Calculated properties

In the lab, LiBaF3 (Pm-3m) shows an optical gap of 10.08 eV (single crystal, VUV absorption edge). At the HSE06 hybrid DFT level, inverse perovskite lithium barium fluoride shows a calculated E$_g$ of 8.78 eV. At the DFT (PBE) level, H in W (5 ppm vacancies, 475°C) shows a migration barrier of 0.159 eV and a binding energy of the trapping center of 1.29 eV. At the r2SCAN meta-GGA level, ScW2B4 in Immm shows a volume of 10.0 A^3/atom. In the lab, NaAsSe2 (Pc) shows a volume of 25.47 Å³/atom (100 K, diffraction). At the r2SCAN+rVV10 level, NaAsSe$_2$ in Cc shows a volume of 25.7 A^3/atom.